Calculations on stannite-type copper cobalt tin sulfide with BEEF-vdW (remark: without LO-TO splitting) yield a highest phonon wavenumber at q = 0 (without LO–TO splitting) of 311 cm^-1.
Calculations on B2 ZrCo in Pm-3m with rVV10 yield a unit cell dimension a of 3.211 angstrom. Measurements on it find a = 3.197 Å (B2).
Calculations on zinc oxide (ZnO) with PBE+D3 yield a longitudinal sound speed of 5.80 km s⁻¹, a transverse acoustic velocity of 2.65 km s⁻¹ and a Debye temp. of 387 K. In experiments on it, the longitudinal speed of sound is 6.37 km/s (303 K), the transverse speed of sound is 2.84 km/s (293 K) and the Debye temperature is 415.8 K (wurtzite, single crystal, 293 K, from elastic constants, ultrasonic pulse).
Calculations on CeIn3 in Pm-3m with AM05 yield a unit cell dimension a of 4.625 angstrom. Experimentally, it has a = 4.688 Å (powder, 293 K, measured on cooling, X-ray diffraction).
Calculations on shandite-type Co3Sn2S2 with rev-vdW-DF2 yield a formation enthalpy of -0.40 eV atom⁻¹.
Calculations on chromium hexacarbonyl (CrC6O6) in Pnma with BEEF-vdW yield a unit cell dimension a of 11.885 angstrom, a lattice constant b of 11.176 angstrom and a cell length c of 6.378 angstrom. Experiment gives it a = 11.769, b = 11.092, c = 6.332 Å (diffraction, on the paper's own axes).
Calculations on FeB-type thorium monosilicide with DFT-HSE06 yield a unit cell dimension a of 7.903 angstrom, a lattice constant b of 4.145 angstrom and a cell length c of 5.910 angstrom. Experimentally, it has a = 7.88, b = 4.15, c = 5.89 Å (diffraction, on the paper's own axes).
With DFT-HSE06, we obtain for barium pentatitanate (BaTi5O11) in P21/c a calculated E_gap of 4.38 eV.
Calculations on BaEu2ZnO5 in Pnma with revPBE yield a formation enthalpy of -2.30 eV atom⁻¹.
With BEEF-vdW, we obtain for Bi2Hg3S2Cl8 in C2/m a formation enthalpy of -0.79 eV atom⁻¹.
Calculations on hcp Cd in P63/mmc with revPBE+D3 yield a cell volume per atom of 20.8 Å3/atom. Experimentally, it has a volume of 21.59 Å³/atom (diffraction).
With DFT-PBE, we obtain for rock-salt YbSe in Fm-3m a formation enthalpy of -1.93 eV atom⁻¹. When it is measured, the formation enthalpy is -443.9 kJ/mol (298 K).